{"formula": "Ge1 Ta2", "sg": "Pnma", "xc": "PBE", "volume [Å³ per atom]": 17.1}
{"formula": "ThTi2N4", "sg": "Pbcn", "xc": "r2SCAN", "energy of formation [eV per atom]": -1.72}
{"formula": "As1 Ge4 Te5", "sg": "C2/m", "xc": "r2SCAN+rVV10", "volume [Å³ per atom]": 27.3}
{"formula": "Cs2CdPdCl6", "sg": "I4/mmm", "xc": "DD-r2SCANH with spin-orbit coupling", "calculated band gap [eV]": 2.45}
{"formula": "P1 Ru1 Se1", "sg": "P21/c", "xc": "r2SCAN+rVV10", "bulk modulus [GPa]": 169}
{"formula": "ordered TiI1.5Cl1.5", "sg": "Cm", "xc": "r2SCAN+U", "energy of formation [eV per atom]": -1.38}
{"formula": "Co4 F10 Na1", "sg": "C2/c", "xc": "r2SCAN+U", "volume [Å³ per atom]": 11.8}
{"formula": "Be2 H6 Mg1", "sg": "C2", "xc": "HSE06", "calculated band gap [eV]": 6.27}
{"formula": "B1 Br2 Zr2", "sg": "R-3m", "xc": "r2SCAN+rVV10", "density [g/cm³]": 5.57, "energy above competing phases [meV/atom]": -84, "cohesive energy [eV/atom]": 5.60, "states at Fermi level [per eV per atom]": 0.24}
{"formula": "SiCl2F2", "sg": "Fdd2", "xc": "r2SCAN+rVV10", "net moment [μB per atom]": 0.00}
{"formula": "Br2 Ca3 Fe2 O5", "sg": "I4/mmm", "xc": "r2SCAN+U", "calculated band gap [eV]": 2.66}
{"formula": "Hg4 Na1 O4 Y1", "sg": "C2/m", "xc": "r2SCAN", "net moment [μB per atom]": 0.00}
{"formula": "NaCo2O3(OH)", "sg": "P21/m", "xc": "r2SCAN", "energy of formation [eV per atom]": -1.42}
{"formula": "double perovskite Sr2CuTeO6", "expt.": "ordered moment = 0.69 μB (for Cu, at 1.5 K, by neutron diffraction)", "xc": "r2SCAN", "largest atomic moment [μB]": 0.68, "magnetisation [T]": 0.00, "lead of parallel spins over the best other order [meV per magnetic atom]": -2}
{"formula": "Au1 Ge1 Lu1", "sg": "P63mc", "xc": "r2SCAN", "volume [Å³ per atom]": 21.0}
{"formula": "Au1 I1 Te1", "sg": "P21/c", "xc": "r2SCAN+D4", "energy of formation [eV per atom]": -0.14}
{"formula": "Cl6 Cu2 Ti1", "sg": "P-3", "xc": "r2SCAN", "net moment [μB per atom]": 0.00}
{"formula": "Cr1 O4 Sb1", "sg": "I41md", "case": "element: Cr", "xc": "PBEsol+U+V (U and V by linear response)", "band gap by PBEsol+U+V [eV]": 1.74}
{"formula": "Fe1 Ge1 Ni1", "sg": "Pnma", "xc": "r2SCAN", "shear modulus [GPa]": 61.5, "Young's modulus [GPa]": 163}
{"formula": "Ba2 K2 Pt3", "sg": "I213", "xc": "HSE06", "calculated band gap [eV]": 1.44}
{"formula": "B2 Ir1 Ti2", "sg": "P4/mbm", "xc": "r2SCAN", "volume [Å³ per atom]": 11.1}
{"formula": "Cs2Na2HfTe4", "sg": "C222", "xc": "r2SCAN+rVV10", "net moment [μB per atom]": 0.00}
{"formula": "YFe2B2", "sg": "I4/mmm", "case": "compare: mixture", "xc": "PBEsol", "volume in PBEsol [Å³ per atom]": 11.85, "formation energy in PBEsol [eV per atom]": -0.489, "largest moment on an atom in PBEsol [μB]": 0.63}
{"formula": "Cl14 Pd5", "sg": "C2/m", "case": "gap: HSE06, wavelength: 589, thickness: 500", "xc": "an independent-particle absorption spectrum (r2SCAN+rVV10, shifted to HSE06's gap)", "calculated height of the onset of absorption above the band gap [eV]": 0.03, "spread of the onset of absorption between polarisations [eV]": 0.01, "absorption coefficient at 589 nm [per μm]": 67.79, "limiting solar efficiency of a film 500 nm thick [%]": 28.3, "birefringence at 589 nm": 2.182}